Simulation summary

A sheet of WSe₂ (untwisted bilayer, Se facing a hollow of the other layer) was studied in PW91 (remark: doubtful), where its IP equals 5.0 eV.

Within HSE06@PBE, a sheet of InGaS2 (two layers, turned 180°, S over In) (remark: doubtful) is found to have an IP of 6.8 eV.

A sheet of SnS₂ was studied in HSE06+D3(BJ), where its calculated band gap equals 2.4 eV.

A sheet of MoSSe (bilayer, 0° twist, Se atop Mo) was studied in PBE, where its calculated band gap equals 0.8 eV.

RhPt (space group P4/nmm, tetragonal) (2:2 superlattice) was studied in PW91, where its average volume per atom equals 15 Å³/atom.

Within r2SCAN, HfZrTi2Si2Ge2 (space group Pm) (1 + 1 superlattice) is found to have a Hf–neighbour distance averaged over the 6 closest atoms of 2.744 Å and a Zr–neighbour distance averaged over the 6 closest atoms of 2.749 Å.

YTiC₄ (space group Pmmm, orthorhombic) was studied in PBE, where its density of states N(E) averaged over approximately EF ± 0.4 eV equals 0.261 states/eV per atom.

Within HSE06@PBE, a sheet of ZrSSe (two layers, turned 180°, S over S) is found to have a calculated band gap of 1.4 eV.

A sheet of GaS was studied in vdW-DF-cx, where its electron affinity χ equals 3.8 eV.

A sheet of GaSe (bilayer, 180° twist, Se above a hollow site) was studied in PBE+D3(BJ), where its electron affinity χ equals 4.0 eV.

Within PET-OMat-S (machine-learned potential), Ni₂MnIn (space group Fm3̄m, cubic) is found to have an average volume per atom of 14 Å³/atom. Experiment gives it a volume of 13.96 Å³/atom (diffraction).

Within LDA, AgAlTe2 (space group P3m1) is found to have a formation energy from the elements of -0.2 eV/atom.